First-principles data

compound  space group  system  functional  remark  result  experiment
ordered Ta0.5Nb0.5P  P3m1, no. 156  -  DFT (LDA)  -  formation energy -0.1 eV per atom  -
ordered Hf0.5Ti0.5O2  P21/c, no. 14  -  r2SCANh  -  calculated smallest direct gap 3.457 eV  -
MnRuAs  P-62m  at 6 GPa  revPBE  -  magnetic moment 1.3 μB per atom  MnRuAs (P-62m) at ambient pressure: net moment = 1.32 μB/atom (from the saturation magnetisation)
WN  P63/mmc, no. 194  -  DFT-r2SCAN  -  density of states within about 0.2 eV of the Fermi level 0.394 states/eV per atom; mean Fermi velocity 8.171 10⁵ m/s  -
In2AlGaSb2As2  Fmm2, no. 42  -  DFT-PBEsol  -  density 5.261 g/cm³; mean distance to the nearest neighbour 2.578 Å; lattice constant a 8.575 Å; lattice constant b 8.654 Å; lattice constant c 12.24 Å; mean distance from the Sb site to its 4 nearest neighbours 2.708 Å  -
L21 LuAu2In  -  -  DFT-r2SCAN  -  volume 20 Å³ per atom  volume = 19.84 Å³/atom (diffraction)
Ta2Nb5VN8  P3m1, no. 156  -  DFT-PBEsol  doubtful: it includes the strain energy of another functional's geometry  formation energy -1.0 eV per atom  -
Sn6C5Ge  P3m1, no. 156  -  DFT (LDA)  -  formation energy 0.8 eV per atom  -
VCo2Ni  R-3m, no. 166  -  DFT-PBE  -  magnetic moment 0.0 μB per atom  -
Na3As-type Li3P  -  under biaxial strain of -0.5% in the (11-20) plane  DFT-PBEsol  -  calculated band gap 0.6 eV  -
ordered BaSi1.5Ge0.5  P-1, no. 2  -  SevenNet-0 (machine-learned potential)  -  bulk modulus 40 GPa  -
BaFe2TiO6  R3, no. 146  -  DFT-PBE  -  volume 12 Å³ per atom  -
RuIr  P4/mmm, no. 123  under biaxial strain of +2.25% in the (001) plane  MACE-MPA-0 (machine-learned potential)  -  lowest optical phonon at the zone centre (negative if imaginary) 121.5 cm⁻¹  -
InB4P5  Cm  -  PET-OMat-S (machine-learned potential)  -  formation energy -0.2 eV per atom  -
Ag  -  under uniaxial strain of +3% in the [110] direction  MACE-MPA-0 (machine-learned potential)  -  volume 18 Å³ per atom  unstrained Ag (Fm-3m): volume = 17.06 Å³/atom (diffraction)
Bi2O2Te  I4/mmm  on the lattice of Bi2O2Se  DFT-r2SCAN  -  calculated smallest direct gap 1.712 eV  -
ordered InTe0.5S0.5  Fmmm, no. 69  -  PET-MAD-S 1.6 (machine-learned potential)  without LO-TO splitting  highest zone-center phonon 309 cm⁻¹  -
Pt2GeSi  P21/m  +1% biaxial strain in the (010) plane  RPBE  -  density of states within about 0.2 eV of the Fermi level 0.269 states/eV per atom  -
TiMoN2  Cc, no. 9  -  DFT-PBEsol  -  formation energy -1.2 eV per atom  -
CSi3  P21/m  -  DFT-r2SCAN  -  volume 15 Å³ per atom  -
SnSi5C6  P3m1, no. 156  under uniaxial strain of +3% in the [11-20] direction  GFN1-xTB (tight binding)  -  volume 12 Å³ per atom  -
KTlIn2C2  P-6m2, no. 187  -  DFT-PBE  without LO-TO splitting  highest zone-center phonon 477 cm⁻¹  -
VMoSe3S  P3m1, no. 156  1 GPa  PBE+D3(BJ)  -  density of states at the Fermi level 0.244 states/eV per atom; spin polarisation near the Fermi level -27.72 %; largest spin moment on one atom 0.733 μB  -
Pt2Ni2GeSi3  Pm  +0.8% biaxial strain in the (001) plane  optB88-vdW  -  density of states within about 0.2 eV of the Fermi level 0.234 states/eV per atom  -